Measurements on As2O3 (P21/c) find a volume of 15.30 Å³/atom (diffraction). Within r2SCAN+D4, diarsenic trioxide (As₂O₃) in P321, trigonal is found to have a volume of 17.9 A^3/atom.

NaTlF2 in R-3m was studied in r2SCAN meta-GGA, where its volumetric mass density equals 6.77 g/cm³, its energy relative to the most stable decomposition products equals 72 meV/atom and its cohesive energy equals 3.57 eV atom⁻¹.

K3Li3P2 in R-3m was studied in LAK, where its total magnetic moment per atom equals 0.00 Bohr magnetons per atom.

Within a test of r2SCAN's magnetic order (no splitting calculated), double perovskite Ba₂O₆OsY is found to have an average altermagnetic spin splitting (HSE06) of 0.000 eV.

B₂CTi₂ in P6₃/mmc, hexagonal was studied in r2SCAN meta-GGA, where its volume equals 9.2 A^3/atom.

Within r2SCAN meta-GGA, ordered In₀.₅Al₀.₅Te in I4/mcm, tetragonal is found to have a total magnetic moment per atom of 0.00 Bohr magnetons per atom.

Within DFT (PBE), CLaW in P4/nmm, tetragonal is found to have a total magnetic moment per atom of 0.00 Bohr magnetons per atom.

Within r2SCAN meta-GGA, BaO₈ReV₂ in P3̄m1, trigonal is found to have a calculated bandgap of 0.81 eV.

Within r2SCAN+rVV10, PbGeS3 in P21/c is found to have a total magnetic moment per atom of 0.00 Bohr magnetons per atom.

Within r2SCAN+rVV10, As₂Ge₂Te₅ in P3̄m1, trigonal is found to have a ΔH_f of -0.02 eV atom⁻¹.

CdNi₂O₃ in P3̄m1, trigonal (start: HSE06) was studied in spin-polarised G₀W₀@HSE06 (with PBE+U's spin-orbit coupling added), where its SOC-corrected G₀W₀ bandgap (HSE06 starting point) equals 2.89 eV, its conduction band edge spin splitting (HSE06+G0W0 with SOC) equals 0.00 eV and its separation between the CBM and the lowest empty d state in spin-orbit-corrected one-shot GW starting from HSE06 equals 1.91 eV.

SrTcO3 in Pnma was studied in r2SCAN meta-GGA, where its total magnetic moment per atom equals 0.00 Bohr magnetons per atom.

Within r2SCANh, CsLaTa2O7 in P4/mmm is found to have a calculated minimum direct band gap of 3.87 eV, a volumetric mass density of 7.19 g/cm³ and an energy relative to the most stable decomposition products of -1 meV/atom.

Within r2SCAN meta-GGA, O₆Rb₂TcU in Fm3̄m, cubic is found to have a volumetric mass density of 7.08 g/cm³, an energy relative to the most stable decomposition products of 28 meV/atom and a cohesive energy of 5.49 eV atom⁻¹.

CsSi2O3N in Imma was studied in r2SCAN+rVV10, where its calculated minimum direct band gap equals 4.39 eV.

Within HSE06 hybrid DFT, LiFeAlH6 in P6322 is found to have a calculated minimum direct band gap of 4.13 eV.